Simulation summary

Al2 Ga1 In1 P4 (#38)
functional: r2SCAN
volume: 21.7 Å³/atom

rhombohedral Sb$_{2}$InGaS$_{6}$ (R3, rhombohedral)
functional: PBEsol
volume: 22.9 Å³/atom

monoclinic Au$_{3}$Sn$_{6}$BiSb$_{2}$ (C2/m, monoclinic)
functional: PBEsol
volume: 25.5 Å³/atom

tetragonal Ni$_{4}$AuSn$_{3}$ (P4/mmm, tetragonal)
functional: SevenNet-l3i5 (machine-learned potential)
volume: 15.5 Å³/atom

Ca3W2O9 (R-3m)
functional: PET-MAD-S 1.6+D3(BJ) (machine-learned potential)
volume: 11.8 Å³/atom

monoclinic ordered Ta$_{0.75}$Nb$_{0.25}$Pd$_{2}$ (C2/m, monoclinic)
functional: r2SCAN
volume: 15.6 Å³/atom

TaW3Mo4 (Pmmm)
functional: HSE06
volume: 15.8 Å³/atom

Ti4Co7Ni (P2/m)
functional: r2SCAN
volume: 11.9 Å³/atom

monoclinic Ga$_{3}$GeCN$_{3}$ (Pm, monoclinic), under 3 GPa pressure
functional: r2SCAN
volume: 11.3 Å³/atom

cubic TiRhIrIn (F$\bar{4}$3m, cubic)
functional: LDA
volume: 15.1 Å³/atom

tetragonal CdHg$_{2}$MgTe$_{4}$ (I$\bar{4}$, tetragonal)
functional: LDA
volume: 32.4 Å³/atom

Sr2AuP (Fm-3m)
functional: PBEsol+D3(BJ)
volume: 24.3 Å³/atom

monoclinic GaIn$_{3}$PAs$_{3}$ (Cm, monoclinic)
functional: HSE06
volume: 26.3 Å³/atom

tetragonal CoPd$_{8}$ (I4/mmm, tetragonal)
functional: vdW-DF2
volume: 16.5 Å³/atom

cubic HfFeIrAl (F$\bar{4}$3m, cubic)
functional: HSE06
volume: 14.5 Å³/atom

rhombohedral Sn$_{2}$Si$_{7}$C (R3m, rhombohedral), (0001) in-plane biaxial strain of +1.5%
functional: r2SCAN
volume: 21.1 Å³/atom

tetragonal TiMn$_{2}$ (I4/mmm, tetragonal)
functional: MS-B86bl
volume: 12.2 Å³/atom
expt.: TiMn2 (P63/mmc): volume 13.38 Å³/atom (diffraction)

orthorhombic SnO$_{2}$ (Pbca, orthorhombic), (001) in-plane biaxial strain of +0.5%
functional: rigid-ion Morse (force field)
volume: 11.5 Å³/atom
expt.: unstrained SnO2 (P42/mnm): volume 11.91 Å³/atom (diffraction)

TaW2Ru (Pm)
functional: PBEsol
volume: 15.6 Å³/atom

monoclinic ordered Hg$_{0.75}$Zn$_{0.25}$Te (Pm, monoclinic)
functional: PET-OMAD-S+D3(BJ) (machine-learned potential)
volume: 31.6 Å³/atom

tetragonal MoRu$_{2}$Ni (P4/mmm, tetragonal)
functional: HSE03
volume: 13.0 Å³/atom

monoclinic MgAgGaSe$_{3}$ (Cm, monoclinic)
functional: PET-OMat-S (machine-learned potential)
volume: 26.3 Å³/atom

orthorhombic Ru$_{2}$CoAl$_{3}$ (Cmmm, orthorhombic)
functional: HSE06
volume: 12.6 Å³/atom

trigonal SnGeSi$_{4}$ (P3m1, trigonal), under 2 GPa pressure
functional: GFN1-xTB (tight binding)
volume: 23.3 Å³/atom